{"formula": "gray selenium", "case": "at 2 GPa", "measured": "Se (P3221) at ambient pressure: volume = 27.10 Å³/atom (diffraction)", "xc": "PET-MAD-S 1.6+D3(BJ) (machine-learned potential)", "average volume per atom [Å³/atom]": 24.5}
{"formula": "Ba4BiTeSBr", "sg": "I-4m2", "xc": "MS1", "average volume per atom [Å³/atom]": 41.2}
{"formula": "orthorhombic zirconium molybdate", "case": "+1% uniaxial strain along [001]", "measured": "unstrained ZrMo2O8 (Pmn21): volume = 17.87 Å³/atom (diffraction)", "xc": "r²SCAN", "average volume per atom [Å³/atom]": 18.2}
{"formula": "cubic barium disilicide", "case": "-1% biaxial strain in the (111) plane", "measured": "unstrained BaSi2 (P-3m1): volume = 25.20 Å³/atom (diffraction)", "xc": "GGA-PBEsol", "average volume per atom [Å³/atom]": 24.3}
{"formula": "orthorhombic ordered Ga0.25In0.75N", "sg": "Pmn2_1, orthorhombic", "xc": "HSE03", "average volume per atom [Å³/atom]": 14.4}
{"formula": "Pt4Pd4ZnAg", "sg": "C2/m", "xc": "HSE", "average volume per atom [Å³/atom]": 15.1}
{"formula": "orthorhombic Pt5Ru", "sg": "Cmmm, orthorhombic", "xc": "LDA", "average volume per atom [Å³/atom]": 14.4}
{"formula": "monoclinic InNaRb2Br4", "sg": "P2/m, monoclinic", "xc": "vdW-DF2", "average volume per atom [Å³/atom]": 38.5}
{"formula": "InGa6P7", "sg": "Imm2", "case": "+0.8% biaxial strain in the (001) plane", "xc": "MACE-MPA-0 (machine-learned potential)", "average volume per atom [Å³/atom]": 21.9}
{"formula": "trigonal Al5BN6", "sg": "P31m, trigonal", "case": "+1% uniaxial strain along [0001]", "xc": "PET-OMat-S+D3(BJ) (machine-learned potential)", "average volume per atom [Å³/atom]": 9.6}
{"formula": "orthorhombic strontium peroxide (SrO2)", "sg": "Cmcm, orthorhombic", "case": "+2% biaxial strain in the (001) plane", "measured": "unstrained SrO2 (I4/mmm): volume = 13.76 Å³/atom (diffraction)", "xc": "OFR2", "average volume per atom [Å³/atom]": 17.6}
{"formula": "D1a Ni4W", "case": "+2.4% uniaxial strain along [110]", "measured": "unstrained Ni4W (I4/m): volume = 11.67 Å³/atom (diffraction)", "xc": "HSE", "average volume per atom [Å³/atom]": 11.4}
{"formula": "orthorhombic copper(I) dicyanamide (CuC2N3)", "sg": "Cmcm, orthorhombic", "xc": "HSE06+D3(BJ)", "average volume per atom [Å³/atom]": 13.6}
{"formula": "monoclinic Y6Ge2Te3Se", "sg": "C2, monoclinic", "xc": "GGA-PBEsol", "average volume per atom [Å³/atom]": 26.2}
{"formula": "tetragonal iridium oxide (IrO2)", "sg": "P4_2/mnm, tetragonal", "measured": "volume = 10.68 Å³/atom (diffraction)", "xc": "rev-vdW-DF2", "average volume per atom [Å³/atom]": 10.7}
{"formula": "GePbS4", "sg": "I-4", "xc": "PET-MAD-S 1.6 (machine-learned potential)", "average volume per atom [Å³/atom]": 27.7}
{"formula": "zinc-blende cadmium sulfide", "sg": "F-43m, cubic", "case": "-0.5% biaxial strain in the (110) plane", "measured": "unstrained CdS (F-43m): volume = 24.81 Å³/atom (diffraction)", "xc": "r2SCAN-L", "average volume per atom [Å³/atom]": 25.5}
{"formula": "orthorhombic B2NP", "sg": "Pmn2_1, orthorhombic", "case": "at 3 GPa", "xc": "PET-OMat-S (machine-learned potential)", "average volume per atom [Å³/atom]": 8.5}
{"formula": "hexagonal Al3Pd2IrY3", "sg": "P-62m, hexagonal", "xc": "PET-OMat-S (machine-learned potential)", "average volume per atom [Å³/atom]": 19.9}
{"formula": "orthorhombic gallium monoxide (GaO)", "sg": "Immm, orthorhombic", "xc": "PBEsol+D3", "average volume per atom [Å³/atom]": 13.5}
{"formula": "cubic InPdRhY", "sg": "F-43m, cubic", "xc": "GGA-PBEsol", "average volume per atom [Å³/atom]": 18.2}
{"formula": "tetragonal InCuTi2", "sg": "P4/mmm, tetragonal", "xc": "GGA-PBEsol", "average volume per atom [Å³/atom]": 16.0}
{"formula": "tetragonal Zn4BaGe2Si", "sg": "P4/mmm, tetragonal", "xc": "GGA-PBEsol", "average volume per atom [Å³/atom]": 19.1}
{"formula": "tetragonal CaBaPF", "sg": "P4/nmm, tetragonal", "xc": "BEEF-vdW", "average volume per atom [Å³/atom]": 26.6}